DFT results

At the PET-MAD-S 1.6 (machine-learned potential) level, Mo3Zr3C2N4 (P-3m1, trigonal) shows an elastic constant C44 of 127.7 GPa, a Poisson's ratio (Hill average) of 0.282, a longitudinal speed of sound in a polycrystal of 7.481 km/s, a transverse speed of sound in a polycrystal of 4.125 km/s and an elastic Debye temperature of 603.0 K.
At the PBE+D3(BJ) level, In4TeSeS2 (P3m1, trigonal) shows an elastic constant C44 of 11.33 GPa and a Poisson's ratio (Hill average) of 0.269.
According to PET-OMat-S (machine-learned potential), Al2Ga2AsSb3 (R3m, rhombohedral) has an elastic constant C44 of 26.54 GPa, a Poisson's ratio (Hill average) of 0.247, a Vickers hardness (empirical estimate) of 4.582 GPa, a longitudinal speed of sound in a polycrystal of 4.420 km/s, a transverse speed of sound in a polycrystal of 2.560 km/s and an elastic Debye temperature of 277.3 K.
At the DFT (LDA) level, Bi3Sb5 (R3m, rhombohedral) shows an elastic constant C44 of 25.51 GPa, a Poisson's ratio (Hill average) of 0.283, a longitudinal speed of sound in a polycrystal of 3.074 km/s, a transverse speed of sound in a polycrystal of 1.692 km/s and an elastic Debye temperature of 178.1 K.
According to SevenNet-0 (machine-learned potential), Sn6CuAu5 (P-3m1, trigonal) has an elastic constant C44 of 13.67 GPa.
According to MACE-MPA-0 (machine-learned potential), VTaNbC3 (P3m1) has an elastic constant C44 of 220.8 GPa, a Poisson's ratio (Hill average) of 0.251, a longitudinal speed of sound in a polycrystal of 7.778 km/s, a transverse speed of sound in a polycrystal of 4.485 km/s and an elastic Debye temperature of 674.7 K.
According to SevenNet-l3i5 (machine-learned potential), Mn2HgSeTe2 (P3m1, trigonal) (remark: not the ground state) has an elastic constant C44 of 9.89 GPa.
According to MACE-MPA-0 (machine-learned potential), MnLaPS (P4/nmm, tetragonal) (remark: doubtful: it relaxed to a cell whose proportions differ from the given one's by over 8%) has an elastic constant C44 of 55.08 GPa.
According to PET-OMat-S (machine-learned potential), W2TeO9 (P4/mmm, tetragonal) has an elastic constant C44 of 73.01 GPa, a Poisson's ratio (Hill average) of 0.220, a longitudinal speed of sound in a polycrystal of 7.639 km/s, a transverse speed of sound in a polycrystal of 4.574 km/s and an elastic Debye temperature of 621.8 K.
According to PET-MAD-S 1.6 (machine-learned potential), SrBaF4 (P4/nmm, tetragonal) has an elastic constant C44 of 31.10 GPa, a Poisson's ratio (Hill average) of 0.297, a longitudinal speed of sound in a polycrystal of 4.824 km/s, a transverse speed of sound in a polycrystal of 2.590 km/s and an elastic Debye temperature of 328.9 K.
At the DFT (r2SCAN) level, Ir shows an elastic constant C44 of 266.2 GPa. Experimentally, it has a C44 of 270 GPa (0 K).
At the SevenNet-l3i5 (machine-learned potential) level, SnCu2O4 (I-42m, tetragonal) (remark: doubtful: it relaxed to a cell whose proportions differ from the given one's by over 8%) shows an elastic constant C44 of 8.85 GPa, a Poisson's ratio (Hill average) of 0.372, a longitudinal speed of sound in a polycrystal of 3.883 km/s, a transverse speed of sound in a polycrystal of 1.753 km/s and an elastic Debye temperature of 248.0 K.
At the rigid-ion Morse (force field) level, Zr2SrCaO6 (P4/mmm, tetragonal) shows an elastic constant C44 of 65.51 GPa, a Poisson's ratio (Hill average) of 0.272, a longitudinal speed of sound in a polycrystal of 8.148 km/s, a transverse speed of sound in a polycrystal of 4.558 km/s and an elastic Debye temperature of 623.8 K.
At the DFT (PBE) level, PbSiGe2 (P-4m2, tetragonal) shows an elastic constant C44 of 36.60 GPa.
At the PET-OMat-S+D3(BJ) (machine-learned potential) level, In2SSe2 (P-3m1, trigonal) shows an elastic constant C44 of 10.42 GPa and a Poisson's ratio (Hill average) of 0.299.
According to MACE-MPA-0 (machine-learned potential), WMoRh3Al7 (P312) has an elastic constant C44 of 72.39 GPa, a Poisson's ratio (Hill average) of 0.318, a longitudinal speed of sound in a polycrystal of 5.797 km/s, a transverse speed of sound in a polycrystal of 2.994 km/s and an elastic Debye temperature of 407.4 K.
According to PET-MAD-S 1.6+D3(BJ) (machine-learned potential), Bi3Al2In (I-4m2, tetragonal) has an elastic constant C44 of 30.10 GPa, a Poisson's ratio (Hill average) of 0.282, a longitudinal speed of sound in a polycrystal of 3.360 km/s, a transverse speed of sound in a polycrystal of 1.851 km/s and an elastic Debye temperature of 190.1 K.
According to SevenNet-0 (machine-learned potential), InSc2BN4 (P4/mmm, tetragonal) has an elastic constant C44 of 70.70 GPa.
At the DFT (LDA) level, TiAs (Fm-3m) (on the lattice of ZrAs) shows an elastic constant C44 of 40.39 GPa.
According to SevenNet-l3i5 (machine-learned potential), Hf2TiC3 (P-3m1) has an elastic constant C44 of 188.5 GPa.
At the SevenNet-0 (machine-learned potential) level, ZrSi5C6 (P3m1, trigonal) shows an elastic constant C44 of 35.50 GPa, a Poisson's ratio (Hill average) of 0.340, a longitudinal speed of sound in a polycrystal of 8.979 km/s, a transverse speed of sound in a polycrystal of 4.420 km/s and an elastic Debye temperature of 656.8 K.
According to DFT (PBE), cinnabar-type CdTe (P3221) has an elastic constant C44 of 16.54 GPa, a Poisson's ratio (Hill average) of 0.324, a longitudinal speed of sound in a polycrystal of 3.089 km/s, a transverse speed of sound in a polycrystal of 1.578 km/s and an elastic Debye temperature of 165.3 K. Experimentally, CdTe (F-43m) has a Poisson's ratio of 0.4. Experimentally, CdTe (sphalerite, F-43m) has a Debye temperature of 158 K (best fit to thermal property data). Experimentally, CdTe (zincblende, F-43m) has a longitudinal speed of sound of 3.4 km/s (300 K) and a transverse speed of sound of 1.7 km/s (300 K).
At the MACE-MPA-0 (machine-learned potential) level, HgNO3 (R3m, rhombohedral) (remark: doubtful: it relaxed to a cell whose proportions differ from the given one's by over 8%) shows an elastic constant C44 of 1.32 GPa, a Poisson's ratio (Hill average) of 0.426, a longitudinal speed of sound in a polycrystal of 2.233 km/s, a transverse speed of sound in a polycrystal of 0.800 km/s and an elastic Debye temperature of 102.8 K.
At the DFT (PBEsol) level, ZrHfSe4 (I-4m2, tetragonal) (remark: doubtful) shows an elastic constant C44 of 24.29 GPa, a Poisson's ratio (Hill average) of 0.212, a longitudinal speed of sound in a polycrystal of 3.855 km/s, a transverse speed of sound in a polycrystal of 2.331 km/s and an elastic Debye temperature of 261.4 K.
According to PBE+D4, Rb (Im-3m) has an elastic constant C44 of 2.11 GPa and a Poisson's ratio (Hill average) of 0.354. Experiment gives Rb (Im-3m) a C44 of 1.7 GPa (bcc, 298 K) and a Poisson's ratio of 0.29 (bcc).
According to Stillinger-Weber (force field), Cd4Se3Te (P3m1) has an elastic constant C44 of 25.32 GPa, a Poisson's ratio (Hill average) of 0.270, a longitudinal speed of sound in a polycrystal of 3.838 km/s, a transverse speed of sound in a polycrystal of 2.154 km/s and an elastic Debye temperature of 231.8 K.
According to SevenNet-l3i5 (machine-learned potential), Sc2Sr2CAs2 (P-6m2, hexagonal) has an elastic constant C44 of 23.10 GPa, a Poisson's ratio (Hill average) of 0.349, a longitudinal speed of sound in a polycrystal of 4.703 km/s, a transverse speed of sound in a polycrystal of 2.263 km/s and an elastic Debye temperature of 259.1 K.
According to MACE-MPA-0 (machine-learned potential), PtRh2 (R32, rhombohedral) has an elastic constant C44 of 56.28 GPa, a Poisson's ratio (Hill average) of 0.339, a longitudinal speed of sound in a polycrystal of 4.760 km/s, a transverse speed of sound in a polycrystal of 2.349 km/s and an elastic Debye temperature of 320.9 K.
At the PET-OMat-S+D3(BJ) (machine-learned potential) level, Ga4TeSeS2 (P3m1, trigonal) shows an elastic constant C44 of 10.85 GPa and a Poisson's ratio (Hill average) of 0.240.
According to PET-OMat-S+D3(BJ) (machine-learned potential), InMg6LiO8 (P4/mmm, tetragonal) has an elastic constant C44 of 114.2 GPa, a Poisson's ratio (Hill average) of 0.226, a longitudinal speed of sound in a polycrystal of 8.357 km/s, a transverse speed of sound in a polycrystal of 4.975 km/s and an elastic Debye temperature of 766.4 K.
At the rigid-ion Morse (force field) level, Ti2CaSrO6 (P4/mmm, tetragonal) shows an elastic constant C44 of 122.0 GPa, a Poisson's ratio (Hill average) of 0.259, a longitudinal speed of sound in a polycrystal of 8.220 km/s, a transverse speed of sound in a polycrystal of 4.688 km/s and an elastic Debye temperature of 682.7 K.
According to DFT (PBEsol), YGaN2 (P4/mmm) has an elastic constant C44 of 102.5 GPa, a Poisson's ratio (Hill average) of 0.240, a longitudinal speed of sound in a polycrystal of 7.052 km/s, a transverse speed of sound in a polycrystal of 4.125 km/s and an elastic Debye temperature of 587.8 K.